DFT results

Cu2SnTe3 (Imm2), at 3 GPa by HSE12s → volume 28 Å³/atom
CsTlRuF6 (No. 216) by SevenNet-l3i5 (machine-learned potential) → volume 20 Å³/atom
Ba2WO5 (No. 62) by PBEsol → volume 15 Å³/atom
CoNiCu4Al4 (Cm), -1% uniaxial strain along [001] by PBEsol → volume 13 Å³/atom
ordered KTa0.5Nb0.5O3 (No. 8), +2% [001] uniaxial strain by r2SCAN → volume 13 Å³/atom
La3Pb7 (No. 65) by PBEsol → volume 30 Å³/atom
ordered MgZr0.5Ti0.5O3 (No. 146), (11-20) biaxial strain, ε = +2% by SevenNet-0 (machine-learned potential) → volume 11 Å³/atom
Li2ZnGeS4 (No. 39) by PBEsol → volume 20 Å³/atom; vs expt.: Li2ZnGeS4 (Pc): volume 19.84 Å³/atom (296 K, diffraction)